Computed values

PBEsol predicts that A15 Nb3Ir (ε_biax = -2.4% in the (111) plane) has a volume of 16.2 Å³ per atom. Experiment gives unstrained Nb3Ir (Pm-3n) a volume of 16.92 Å³/atom (diffraction). HSE06+D3 gives bcc argon in Im-3m, #229 a volume of 44.0 Å³ per atom. SevenNet-l3i5 (machine-learned potential) predicts that Nb2MoCrN4 in P-6m2, #187 has a volume of 10.7 Å³ per atom. HSE06 gives Sc4TiSe3 in Cmmm, #65 (remark: not the ground state) a volume of 21.2 Å³ per atom.